Calculated properties

BaAgPb₄ (Cmcm) | r2SCAN+rVV10 | magnetic moment per atom: 0.0 Bohr magnetons per atom
YTiGe (I4/mmm) | r2SCAN+rVV10 | average volume per atom: 21 Å³/atom; vs observed: volume = 20.85 Å³/atom (diffraction)
Sc₃TlB (Pm3̄m), (210) slab | r2SCAN | surface energy σ: 1.6 J m-2
La₃Si₂O₇Cl₃ (P2₁) | r2SCAN | theoretical Eg (direct): 4.83 eV